Computed values

At the PET-MAD-S 1.6 (machine-learned potential) level, magnesium indium selenide [I4̄] shows an average κL at room temperature of 4.878 W/(m·K), an in-plane (⊥ c) lattice thermal conductivity at room temperature of 4.422 W/(m·K), a κL along the c axis at room temperature of 5.790 W/(m·K) and an isotropic average of the lattice thermal conductivity tensor at room temperature in the absence of isotopic disorder of 4.959 W/(m·K).
According to PET-OMAD-S+D3(BJ) (machine-learned potential), Hf₂ZrS₆ [P3̄1m] has an average κL at room temperature of 7.292 W/(m·K), an in-plane (⊥ c) lattice thermal conductivity at room temperature of 9.452 W/(m·K), a κL along the c axis at room temperature of 2.974 W/(m·K) and an isotropic average of the lattice thermal conductivity tensor at room temperature in the absence of isotopic disorder of 7.355 W/(m·K).
At the r2SCAN level, cubic cadmium selenide [F4̄3m] shows an average κL at room temperature of 8.899 W/(m·K) and an isotropic average of the lattice thermal conductivity tensor at room temperature in the absence of isotopic disorder of 9.190 W/(m·K). As measured, CdSe (hexagonal, P63mc) has a thermal conductivity of 0.09 W/(cm K), or 9 W/(m K).
According to PET-OMat-S (machine-learned potential), β-silicon nitride (ε_[0001] = -1%, uniaxial) has an average κL at room temperature of 153.3 W/(m·K), an in-plane (⊥ c) lattice thermal conductivity at room temperature of 107.0 W/(m·K), a κL along the c axis at room temperature of 245.8 W/(m·K) and an isotropic average of the lattice thermal conductivity tensor at room temperature in the absence of isotopic disorder of 160.1 W/(m·K). As measured, unstrained Si3N4 (P63/m) has a thermal conductivity of 69 W/(m K) (in the basal plane, 300 K). As measured, unstrained Si3N4 (β, P63/m) has a thermal conductivity of 0.3 W/(cm K) (ceramic, 298 K, hot-pressed) and a thermal conductivity of 180 W/(m K) (single crystal, along c, single grain within a sintered ceramic, thermoreflectance microscopy).
At the r2SCAN level, Ag₂ScAlO₄ [P6̄m2] (2/2 SL) shows an average κL at room temperature of 18.43 W/(m·K), an in-plane (⊥ c) lattice thermal conductivity at room temperature of 17.66 W/(m·K), a κL along the c axis at room temperature of 19.96 W/(m·K) and an isotropic average of the lattice thermal conductivity tensor at room temperature in the absence of isotopic disorder of 18.55 W/(m·K).
According to PET-OMat-S (machine-learned potential), Al2BP3 [P3m1] has an average κL at room temperature of 27.92 W/(m·K), an in-plane (⊥ c) lattice thermal conductivity at room temperature of 26.96 W/(m·K), a κL along the c axis at room temperature of 29.84 W/(m·K) and an isotropic average of the lattice thermal conductivity tensor at room temperature in the absence of isotopic disorder of 28.02 W/(m·K).
According to r2SCAN, Sc₂InYN₄ [Cmmm] (remark: doubtful) has an average κL at room temperature of 8.012 W/(m·K) and an isotropic average of the lattice thermal conductivity tensor at room temperature in the absence of isotopic disorder of 8.015 W/(m·K).
According to r2SCAN, Mg₃ZnO₄ [Imm2] (P = 12 GPa) has an average κL at room temperature of 37.41 W/(m·K) and an isotropic average of the lattice thermal conductivity tensor at room temperature in the absence of isotopic disorder of 39.19 W/(m·K).
At the PET-OMAD-S+D3(BJ) (machine-learned potential) level, 2H-silver gallium oxide shows an average κL at room temperature of 22.36 W/(m·K), an in-plane (⊥ c) lattice thermal conductivity at room temperature of 22.42 W/(m·K), a κL along the c axis at room temperature of 22.22 W/(m·K) and an isotropic average of the lattice thermal conductivity tensor at room temperature in the absence of isotopic disorder of 22.66 W/(m·K).
According to PET-OMat-S (machine-learned potential), In₃Al₂Sb₅ [I4̄m2] has an average κL at room temperature of 8.602 W/(m·K), an in-plane (⊥ c) lattice thermal conductivity at room temperature of 9.949 W/(m·K) and an isotropic average of the lattice thermal conductivity tensor at room temperature in the absence of isotopic disorder of 8.650 W/(m·K).
According to PET-MAD-S 1.6 (machine-learned potential), ullmannite-type IrBiSe has an average κL at room temperature of 14.03 W/(m·K) and an isotropic average of the lattice thermal conductivity tensor at room temperature in the absence of isotopic disorder of 14.12 W/(m·K).
According to PET-MAD-S 1.6+D3(BJ) (machine-learned potential), GaAl₂P₃ [P3m1] ((0001) in-plane biaxial strain of -3.6%) has an average κL at room temperature of 60.62 W/(m·K), an in-plane (⊥ c) lattice thermal conductivity at room temperature of 67.74 W/(m·K), a κL along the c axis at room temperature of 46.37 W/(m·K) and an isotropic average of the lattice thermal conductivity tensor at room temperature in the absence of isotopic disorder of 62.53 W/(m·K).
At the PET-OMat-S (machine-learned potential) level, TiGeO₄ [Cmmm] (P = 5 GPa) shows an average κL at room temperature of 18.21 W/(m·K) and an isotropic average of the lattice thermal conductivity tensor at room temperature in the absence of isotopic disorder of 18.52 W/(m·K).
According to PET-MAD-S 1.6 (machine-learned potential), zinc-blende germanium carbide [F4̄3m] has an average κL at room temperature of 260.8 W/(m·K) and an isotropic average of the lattice thermal conductivity tensor at room temperature in the absence of isotopic disorder of 1060 W/(m·K).
At the PBEsol level, Mg₂TeS [P4̄m2] shows an average κL at room temperature of 9.862 W/(m·K), an in-plane (⊥ c) lattice thermal conductivity at room temperature of 11.17 W/(m·K), a κL along the c axis at room temperature of 7.251 W/(m·K) and an isotropic average of the lattice thermal conductivity tensor at room temperature in the absence of isotopic disorder of 10.34 W/(m·K).
At the r2SCAN level, B₄AsP₃ [P6₃mc] shows an average κL at room temperature of 252.8 W/(m·K), an in-plane (⊥ c) lattice thermal conductivity at room temperature of 264.0 W/(m·K), a κL along the c axis at room temperature of 230.5 W/(m·K) and an isotropic average of the lattice thermal conductivity tensor at room temperature in the absence of isotopic disorder of 264.8 W/(m·K).
According to r2SCAN, KLiZnSe2 [I-4m2] has an average κL at room temperature of 2.413 W/(m·K), an in-plane (⊥ c) lattice thermal conductivity at room temperature of 3.100 W/(m·K), a κL along the c axis at room temperature of 1.039 W/(m·K) and an isotropic average of the lattice thermal conductivity tensor at room temperature in the absence of isotopic disorder of 2.484 W/(m·K).
At the PET-OMAD-S (machine-learned potential) level, zinc telluride [F4̄3m] ((111) in-plane biaxial strain of +2.25%) shows an average κL at room temperature of 13.85 W/(m·K), an in-plane (⊥ c) lattice thermal conductivity at room temperature of 13.05 W/(m·K), a κL along the c axis at room temperature of 15.44 W/(m·K) and an isotropic average of the lattice thermal conductivity tensor at room temperature in the absence of isotopic disorder of 14.28 W/(m·K). When unstrained ZnTe (F-43m) is measured, the thermal conductivity is 0.18 W/(cm K) (300 K, lattice part) and the thermal conductivity is 18 W/(m K) (300 K).
According to PBEsol, hexagonal lithium phosphide has an average κL at room temperature of 3.224 W/(m·K), an in-plane (⊥ c) lattice thermal conductivity at room temperature of 3.262 W/(m·K), a κL along the c axis at room temperature of 3.150 W/(m·K) and an isotropic average of the lattice thermal conductivity tensor at room temperature in the absence of isotopic disorder of 3.244 W/(m·K).
At the rev-vdW-DF2 level, hexagonal mercuric oxide (remark: doubtful: two programs disagree under rev-vdW-DF2) shows an average κL at room temperature of 1.421 W/(m·K), a κL along the c axis at room temperature of 1.840 W/(m·K) and an isotropic average of the lattice thermal conductivity tensor at room temperature in the absence of isotopic disorder of 1.425 W/(m·K).
At the r2SCAN level, Mg₂SSe [R3̄m] (remark: doubtful) shows an average κL at room temperature of 5.488 W/(m·K), an in-plane (⊥ c) lattice thermal conductivity at room temperature of 5.473 W/(m·K), a κL along the c axis at room temperature of 5.519 W/(m·K) and an isotropic average of the lattice thermal conductivity tensor at room temperature in the absence of isotopic disorder of 5.654 W/(m·K).
At the PET-OMat-S+D3(BJ) (machine-learned potential) level, InAl₃P₄ [I4̄2m] shows an average κL at room temperature of 24.88 W/(m·K), an in-plane (⊥ c) lattice thermal conductivity at room temperature of 26.44 W/(m·K), a κL along the c axis at room temperature of 21.77 W/(m·K) and an isotropic average of the lattice thermal conductivity tensor at room temperature in the absence of isotopic disorder of 24.94 W/(m·K).
At the PET-OMat-S (machine-learned potential) level, beryllium oxide [F4̄3m] ((001) in-plane biaxial strain of +3%) shows an average κL at room temperature of 277.6 W/(m·K), an in-plane (⊥ c) lattice thermal conductivity at room temperature of 282.0 W/(m·K), a κL along the c axis at room temperature of 268.9 W/(m·K) and an isotropic average of the lattice thermal conductivity tensor at room temperature in the absence of isotopic disorder of 283.7 W/(m·K). In the lab, unstrained BeO (P63mc) shows a thermal conductivity of 270 W/(m K) (substrate ceramic). In the lab, unstrained BeO (alpha, P63mc) shows a thermal conductivity of 2.72 W/(cm K) (300 K). In the lab, unstrained BeO (bromellite, P63mc) shows a thermal conductivity of 370 W/(m K) (in the basal plane).
At the PET-OMAD-S+D3(BJ) (machine-learned potential) level, LiNbO3-type zinc metastannate shows an average κL at room temperature of 7.299 W/(m·K), an in-plane (⊥ c) lattice thermal conductivity at room temperature of 7.093 W/(m·K), a κL along the c axis at room temperature of 7.710 W/(m·K) and an isotropic average of the lattice thermal conductivity tensor at room temperature in the absence of isotopic disorder of 7.394 W/(m·K).